{"compound": "Hf3RuCu2", "space_group": "#123", "system": "neutral antisite ruthenium on the copper sublattice, periodic cell with 24 atoms", "method": "r2SCAN meta-GGA", "density of electronic states g(E) within roughly 0.4 eV on either side of the Fermi level [states/eV per atom]": 0.673}
{"compound": "VPd12Ag3", "space_group": "#123", "method": "r2SCAN meta-GGA", "unit cell dimension a [Å]": 3.930, "cell parameter along the c axis [Å]": 15.70}
{"compound": "Ga2Al5As2Sb5", "space_group": "#160", "method": "HSE06 hybrid DFT", "calculated largest eigenvalue gap in the neighborhood of the Fermi level [eV]": 0.966, "calculated HOMO-LUMO energy gap ΔEHL [eV]": 0.966}
{"compound": "Ru2Si", "space_group": "#12", "system": "neutral antisite ruthenium on the silicon sublattice, periodic cell with 36 atoms", "method": "HSE06 hybrid DFT", "density of electronic states g(E) within roughly 0.4 eV on either side of the Fermi level [states/eV per atom]": 0.504}
{"compound": "Ga4Se3S", "space_group": "#187", "system": "neutral vacancy on the selenium sublattice (site 1 of 3), periodic cell with 48 atoms", "method": "r2SCAN+D3(BJ)", "calculated largest eigenvalue gap in the neighborhood of the Fermi level [eV]": 0.713, "calculated HOMO-LUMO energy gap ΔEHL [eV]": 0.713}
{"compound": "Sr8RhAu2", "space_group": "#12", "system": "copper atom occupying a gold lattice site, on 1 of 6 sublattice sites", "method": "HSE06 hybrid DFT", "density of electronic states g(E) within roughly 0.4 eV on either side of the Fermi level [states/eV per atom]": 0.579}
{"compound": "Sr3CaZn4", "space_group": "#123", "system": "tungsten atom occupying a calcium lattice site, on 1 of 4 sublattice sites", "method": "r2SCAN meta-GGA", "density of electronic states g(E) within roughly 0.4 eV on either side of the Fermi level [states/eV per atom]": 0.678}
{"compound": "Mg2Mo3O8", "space_group": "#186", "system": "cadmium atom occupying a magnesium lattice site (6-fold site), on 1 of 4 sublattice sites", "method": "revTPSS", "remark": "doubtful: it includes the strain energy of another functional's geometry", "substitution energy E_sub [eV]": 3.59}
{"compound": "Te2Se", "space_group": "#160", "system": "neutral vacancy on the selenium sublattice, periodic cell with 48 atoms", "method": "TM", "calculated HOMO-LUMO energy gap ΔEHL [eV]": 0.185}
{"compound": "Pd6CuBi", "space_group": "P4/mmm", "system": "Pb substituting for Bi, 1 in 4", "method": "rev-vdW-DF2", "remark": "doubtful: it includes the strain energy of another functional's geometry", "substitution energy E_sub [eV]": 0.10}
{"compound": "hexagonal perovskite Ba5Nb4O15", "system": "indium atom occupying a niobium lattice site (3-fold site), on 1 of 4 sublattice sites", "method": "revM06", "remark": "doubtful", "calculated largest eigenvalue gap in the neighborhood of the Fermi level [eV]": 1.712, "experimental value": "undoped Ba5Nb4O15 (P-3m1): band gap 3.78 eV (powder, diffuse reflectance)"}
{"compound": "ZrCo6Si6", "space_group": "#191", "method": "DFT (PBEsol)", "average volume per atom [Å^3/atom]": 11.7}
{"compound": "HfZr2MoN4", "space_group": "#156", "system": "neutral antisite zirconium on the hafnium sublattice, periodic cell with 32 atoms", "method": "HSE06 hybrid DFT", "density of electronic states g(E) within roughly 0.4 eV on either side of the Fermi level [states/eV per atom]": 0.397}
{"compound": "Ag2HgO4", "space_group": "#88", "method": "MACE-MPA-0 (machine-learned potential)", "E_form [eV per atom]": -0.19}
{"compound": "NbRh", "space_group": "#51", "method": "PET-OMat-S (machine-learned potential)", "E_form [eV per atom]": -0.39}
{"compound": "TeAsI", "space_group": "#11", "method": "GW (G₀W₀@r2SCAN)", "calculated direct gap Eg,dir [eV]": 1.400}
{"compound": "Pt4Pd3Sb", "space_group": "#12", "system": "germanium atom occupying an antimony lattice site, on 1 of 4 sublattice sites", "method": "r2SCAN meta-GGA", "unit cell dimension a [Å]": 5.643, "unit-cell parameter b [Å]": 5.644, "cell parameter along the c axis [Å]": 8.297, "mean dopant–neighbour distance over the 12 closest atoms [Å]": 2.768, "change in cell volume per atom [%]": -1.077}
{"compound": "InBiTe2 (11-20)", "space_group": "#166", "system": "9.0 Å thick film", "method": "DFT-LDA", "conduction band minimum below the vacuum level [eV]": 4.16}
{"compound": "Fe3C-type Pt3Si (100)", "system": "5.5 Å thick film", "method": "r2SCAN+rVV10", "remark": "doubtful: it includes the strain energy of another functional's geometry", "surface energy σ [J m-2]": 2.14}
{"compound": "CdSn7O8", "space_group": "Pmm2", "system": "sheet, 1 layer", "method": "r2SCAN meta-GGA", "remark": "doubtful", "ionization potential [eV]": 5.61}
{"compound": "HfCo2NiSi5", "space_group": "P3m1", "system": "Ga substituting for Si (site 5 of 5), 1 in 20", "method": "DFT (PBEsol)", "density of electronic states g(E) within roughly 0.4 eV on either side of the Fermi level [states/eV per atom]": 0.400}
{"compound": "fcc Pd", "system": "substitutional rhenium, doped with 12.5% rhenium", "method": "WC", "density of electronic states g(E) within roughly 0.4 eV on either side of the Fermi level [states/eV per atom]": 1.334, "maximum local spin moment [μB]": 0.001}
{"compound": "GaAl3As3Sb", "space_group": "P3m1", "method": "DFT (PBEsol)", "average volume per atom [Å^3/atom]": 24.3}
{"compound": "LaMoO4 (010)", "space_group": "#15", "system": "5.7 Å thick film", "method": "HSE06 hybrid DFT", "remark": "doubtful: it includes the strain energy of another functional's geometry", "surface energy σ [J m-2]": 0.80}